Task: estimate the r2SCAN+D4 result for Na2NBr (space group P-6m2) (remark: doubtful: it includes the strain energy of another functional's geometry).
Answer: formation energy -0.94 eV/atom

Q: What does r²SCAN give for ordered Zn0.5Cd0.5In2Se4 (space group C2) (ε_[001] = -1%, uniaxial)?
A: The electron effective mass is 0.15 m_e.

Q: What does LDA give for GeSiCSn (space group R3m)?
A: The density of states within about 0.2 eV of the Fermi level is 0.195 states/eV per atom.

Q: What does PET-OMAD-S+D3(BJ) (machine-learned potential) give for RbAgGeF6 (space group P3m1)?
A: The volume is 14.4 Å³/atom.

Q: What does SevenNet-0+D3(BJ) (machine-learned potential) give for HfZrGeTiO8 (space group I-4) (remark: without LO-TO splitting)?
A: The highest zone-center phonon is 739 cm-1.

Q: What does r2SCAN+D3(BJ) give for Mo2VReS8 (space group Pmm2) (-2.4% biaxial strain in the (010) plane)?
A: The longest distance from Mo to its first shell of neighbours is 2.408 Å and the strain normal to the (010) plane is 0.786 %.

Q: What does GGA-PBEsol give for Ga5AlP5Sb (space group P3m1)?
A: The elastic constant C44 is 35.18 GPa.

Measurements on LaSe (Fm-3m) find a volume of 27.60 Å³/atom (diffraction).
Q: What does r²SCAN give for B1 lanthanum monoselenide?
A: The volume is 28.5 Å³/atom.

As measured, TiC (Fm-3m) has a bulk modulus of 242 GPa (rock-salt).
Task: estimate the CHGNet 0.3.0 (machine-learned potential) result for rock salt titanium(IV) carbide (space group Fm-3m).
Answer: bulk modulus 275 GPa

Task: estimate the r²SCAN result for ordered SrZr0.5Hf0.5O3 (space group Fm-3m).
Answer: formation energy -3.66 eV/atom

Task: estimate the r²SCAN result for Ag3MnO3 (space group P4_2/mnm).
Answer: largest spin moment on one atom 3.600 μB

Q: What does GGA-PBEsol give for KBiHf2O6 (space group Amm2) (under biaxial strain of +0.75% in the (100) plane)?
A: The volume is 14.1 Å³/atom.